Simulation summary

Calculations on CuS$_2$Y [R-3m, No. 166] with GGA-PBEsol yield an effective mass of electrons of 0.63 mₑ.
With rev-vdW-DF2, we obtain for CO$_2$ [Pbcn, No. 60] a mean atomic volume of 14.5 Å³ per atom. When CO2 (Pa-3) is measured, the volume is 14.82 Å³/atom (150 K, diffraction).
Calculations on C$_{24}$H$_{12}$Cl$_4$N$_4$O$_2$S$_8$ [P-1, No. 2] with HSE06+D3(BJ) yield a mean atomic volume of 12.6 Å³ per atom. In experiments on C24H12Cl4N4O2S8 (P-1), the volume is 13.26 Å³/atom (293 K, diffraction).
Calculations on Pt2SSeTe2 [R3m, #160] with optB88-vdW (remark: doubtful: it includes the strain energy of another functional's geometry) yield a heat of formation of 0.03 eV atom⁻¹.
With PET-MAD-S 1.6 (machine-learned potential), we obtain for GaSiV$_4$ [P4/mmm, No. 123] an isotropic shear modulus μ (Hill approximation) of 72.51 GPa, a Hill Young's modulus E$_H$ of 190.0 GPa, an elastic modulus C$_{11}$ of 215.5 GPa, an elastic modulus C$_{12}$ of 159.6 GPa, an elastic modulus C$_{13}$ of 121.3 GPa and an elastic modulus C$_{33}$ of 265.0 GPa.
With r2SCAN+SOC, we obtain for GePb$_5$Sn$_2$ [Imm2, No. 44] a calculated electronic band gap of 0.00 eV.
With LAK, we obtain for 4H-Ge [P63/mmc] (+1% uniaxial strain along [0001]) a mean atomic volume of 24.5 Å³ per atom. Experimentally, unstrained Ge (Fd-3m) has a volume of 22.63 Å³/atom (298 K, diffraction).
With HSE, we obtain for Ge$_3$O$_8$Zr [P-42m, No. 111] a calculated electronic band gap of 3.45 eV.
Calculations on Fe5PtPdNi [Amm2] with GGA-PBEsol yield a density of states within about 0.2 eV of the Fermi energy of 0.902 states/eV per atom, a degree of spin polarisation around E$_F$ of -48.52 % and a maximum site-projected spin moment of 2.667 μ_B.
Calculations on Ga2SiGeO6 [P31m] (at 3 GPa) with r²SCAN yield an effective mass of electrons of 0.34 mₑ.
Calculations on alpha-AgSbS2 [C2/c] (-2.4% biaxial strain in the (100) plane) with GGA-PBEsol (remark: doubtful) yield a hole effective mass (harmonic mean over directions) of 0.769 mₑ.
With r²SCAN, we obtain for CoHfMnRh [F-43m, No. 216] (uniaxial [001] strain of -0.5%) a magnetic moment of 1.27 μB per atom.
With GGA-PBEsol, we obtain for Cu$_3$VZr$_2$ [P4/mmm, No. 123] an elastic modulus C$_{33}$ of 175.4 GPa, an elastic modulus C$_{44}$ of 52.19 GPa and a polycrystalline Poisson's ratio ν (Hill average) of 0.406.
With HSEsol, we obtain for BaCu$_2$O$_2$ [I4$_1$/amd, No. 141] (-3% (110) biaxial strain) a calculated direct band gap of 2.288 eV.
Calculations on tetragonal O$_3$W [P4/nmm, No. 129] (shear strain of +2.25% between the [001] and [100] directions) with GGA-PBEsol yield a calculated direct band gap of 0.542 eV. When unstrained O3W (P21/c) is measured, the smallest direct gap is 3.5 eV (direct optical gap, photoelectrochemical).
With GGA-PBEsol, we obtain for CrCuTe$_2$ [R-3m, No. 166] a bulk modulus B$_0$ of 52 GPa.
Calculations on Ta$_3$W$_{13}$ [Amm2, No. 38] (uniaxial [010] strain of -2%) with GGA-PBEsol yield a density of states within about 0.4 eV of the Fermi energy of 0.404 states/eV per atom, a strain energy per atom of 6.915 meV/atom and a uniaxial stress (tension positive) of -6.992 GPa.
With HSE, we obtain for Sn5SSe3Te [I4mm] a calculated electronic band gap of 0.35 eV.
Calculations on AgCr$_6$Se$_8$ [R-3, No. 148] with GGA-PBEsol yield a mean atomic volume of 17.3 Å³ per atom.
Calculations on RhNi4 [I4/mmm] (-1% biaxial strain in the (001) plane) with GGA-PBEsol yield a relative change in the (001) interplanar spacing of 1.249 %.
Calculations on Ag$_2$PdSr [Cmcm, No. 63] with LDA yield a density of states within about 0.2 eV of the Fermi energy of 0.335 states/eV per atom.
Calculations on Cl$_6$GaY [R-3, No. 148] with SevenNet-0 (machine-learned potential) yield an isotropic shear modulus μ (Hill approximation) of 15.81 GPa, a Hill Young's modulus E$_H$ of 37.08 GPa, an elastic modulus C$_{11}$ of 34.69 GPa, an elastic modulus C$_{12}$ of 0.56 GPa, an elastic modulus C$_{13}$ of 15.13 GPa and an elastic modulus C$_{33}$ of 51.61 GPa.
With HSE, we obtain for LiO$_6$Ti$_2$Y [R3, No. 146] (uniaxial [11-20] strain of -0.5%) a calculated direct band gap of 4.878 eV, a strain energy per atom of 0.181 meV/atom and a uniaxial stress (tension positive) of -1.023 GPa.
Calculations on Al$_2$Ti [Cmmm, No. 65] (shear strain of +2.25% between the [001] and [010] directions) with MEAM (force field) yield a strain energy per atom of 1.827 meV/atom and a shear stress τ of 1.579 GPa.